First-principles data

Br4 Cl2 Cs2 Po1 (#139), (101) face, 6.3 Å film by HISS+SOC → calculated minimum direct energy gap 3.101 eV
KAs4O6Br (P6/mmm), neutral Br interstitial, 36-atom cell by r²SCAN → total spin magnetic moment of the cell 1 Bohr magnetons, largest single-site spin moment (m$_{max}$) 0.392 Bohr magnetons
intermetallic Ti$_2$Pd$_3$ (#12), Ag$_{Ti}$ center, 1 in 12 by HSE06 → near-Fermi-level density of states (DOS, window half-width ≈ 0.4 eV) 0.475 states/eV per atom
Ta5Al3C (P-31m), Zn substituting for Al, 1 in 18 by BEEF-vdW → near-Fermi-level density of states (DOS, window half-width ≈ 0.4 eV) 0.427 states/eV per atom
intermetallic CuAl$_5$ (#123) by SevenNet-0 (machine-learned potential) → V/N 15.5 Å^3/atom
yttrium gallium telluride (Y$_2$GaTe) (#63), (001) face, 6.2 Å film by PET-OMat-S (machine-learned potential) → surface formation energy 0.95 J m⁻²
intermetallic Pt$_2$NiCu$_3$ (#141), (001) face, 11.0 Å film by HSE06 → vacuum work function 5.30 eV
La2PtGa (P21/m), (100) surface, 11.4 Å film by HSE06 → vacuum work function 3.09 eV
barium ruthenium iron oxide (Ba$_3$RuFe$_2$O$_9$) (#164), Os$_{Fe}$ center, 1 in 4 by r²SCAN-L (remark: doubtful: it includes the strain energy of another functional's geometry) → substitution energy E$_{sub}$ 0.20 eV
L12 ScRh$_3$, (111) face, 9.0 Å film by PET-OMat-S (machine-learned potential) → surface formation energy 1.68 J m⁻²
double perovskite Sr$_2$FeReO$_6$ (#87), (100) face, 5.5 Å film by HSE06 → electron affinity 2.83 eV
calcium bismuth iodide (Ca$_2$BiI) (#166), neutral Va$_{I}$ center, 28-atom cell by r²SCAN → average outward displacement of the defect's nearest neighbors 0.003 angstrom, displacement d$_{max}$ of the most displaced host atom 0.039 angstrom
Sc3Zr (P-6m2), (11-20) surface, 6.5 Å film by r²SCAN+SOC → near-Fermi-level density of states (DOS, window half-width ≈ 0.2 eV) 1.654 states/eV per atom
Nb3Ag2 (I4/mmm) by vdW-DF3-opt1 (remark: doubtful: it includes the strain energy of another functional's geometry) → formation energy 0.09 eV/atom
indium chromium gallium fluoride (InCrGaF$_6$) (#5), neutral Va$_{F}$ center (site 1 of 3), 27-atom cell by PBEsol+DMFT → largest long-lived d-shell local moment in the paramagnetic state 3.942 Bohr magnetons, highest instantaneous on-site magnetic moment of the d electrons 3.967 Bohr magnetons
α-PbO2-type MnF$_2$, neutral Va$_{Mn}$ center, 24-atom cell by DSH → calculated largest gap near E$_F$ 6.385 eV, calculated energy gap between occupied and unoccupied states 6.385 eV, total spin magnetic moment of the cell 3 Bohr magnetons, largest single-site spin moment (m$_{max}$) 4.718 Bohr magnetons [experiment: undoped MnF2 (rutile, P42/mnm): band gap 9.0 eV]
Sc6Zr3SO2 (C2/m) by r²SCAN → avg. distance from O to its 6 NNs 2.271 angstrom, avg. distance from S to its 6 NNs 2.471 angstrom
P1 S4 Sc1, nanosheet by HSE06 → calculated largest gap near E$_F$ 3.030 eV, calculated energy gap between occupied and unoccupied states 3.030 eV
intermetallic CoPd (#187) by PBEsol → near-Fermi-level density of states (DOS, window half-width ≈ 0.2 eV) 1.069 states/eV per atom, near-E$_F$ spin polarization -68.68 %, largest single-site spin moment (m$_{max}$) 2.030 Bohr magnetons [experiment: CoPd (alloy, Fm-3m): ordered moment 2 μB (for Co, neutron diffuse scattering)]
rubidium potassium zinc phosphide (RbKZn$_2$P$_2$) (#164), (11-20) face, 6.1 Å film by r²SCAN → surface formation energy 0.56 J m⁻²
barium titanium selenide (BaTiSe$_3$) (#156), As$_{Se}$ center (9-fold site), 16.7% As by r²SCANh (remark: doubtful) → calculated largest gap near E$_F$ 0.289 eV, calculated energy gap between occupied and unoccupied states 0.000 eV, total spin magnetic moment of the cell 0.125 Bohr magnetons, largest single-site spin moment (m$_{max}$) 0.022 Bohr magnetons [experiment: undoped BaTiSe3 (P31c): band gap 0.2 eV (lowest absorption edge in polarised infrared transmission)]
intermetallic Rh$_2$In$_5$ (#12), (110) face, 11.1 Å film by LDA → near-Fermi-level density of states (DOS, window half-width ≈ 0.2 eV) 0.481 states/eV per atom
intermetallic Cu$_5$Zn$_2$Al, thin film exposing the (100) face, about 7 Å thick ({110} on the underlying tetragonal axes) by GAM → vacuum work function 4.18 eV
Nb2FeB2 (P4/mbm) by HSE06 → near-Fermi-level density of states (DOS, window half-width ≈ 0.4 eV) 0.240 states/eV per atom, near-E$_F$ spin polarization -9.76 %, largest single-site spin moment (m$_{max}$) 2.938 Bohr magnetons
Mg2InAl3O8 (C2/m), neutral Mg vacancy, 28-atom cell, from the pure elements by PBEsol → E$_f$ 8.45 eV
CaMgV4O10 (Amm2) by r²SCAN+D3(BJ) (remark: doubtful: the cell and its end members may not have kept one structure) → enthalpy of mixing ΔH$_{mix}$ from the Cmcm end members MgV$_2$O$_5$ and CaV$_2$O$_5$ 13.35 meV per atom
intermetallic Ti$_4$Nb$_4$Zn (#139), (100) face, 4.7 Å film by BEEF-vdW (remark: doubtful: it includes the strain energy of another functional's geometry) → surface formation energy 2.11 J m⁻²
CaPtP (P63/mmc), (11-20) surface, 6.0 Å film by r²SCAN+SOC → vacuum work function 3.91 eV
As1 Br6 K1 Li2 (#148) by HSEsol → calculated minimum direct energy gap 4.038 eV
RbScGeCl6 (P312), (11-20) surface, 13.3 Å film by HSE06 → calculated band-gap energy 4.45 eV
ScTe (P63/mmc), Na substituting for Sc, 1 in 16 by PBEsol → near-Fermi-level density of states (DOS, window half-width ≈ 0.4 eV) 0.573 states/eV per atom
intermetallic PdNi$_3$Ga$_3$Al (#146), neutral Pd$_{Al}$ center, 32-atom cell by r²SCAN → average outward displacement of the defect's nearest neighbors 0.032 angstrom, displacement d$_{max}$ of the most displaced host atom 0.196 angstrom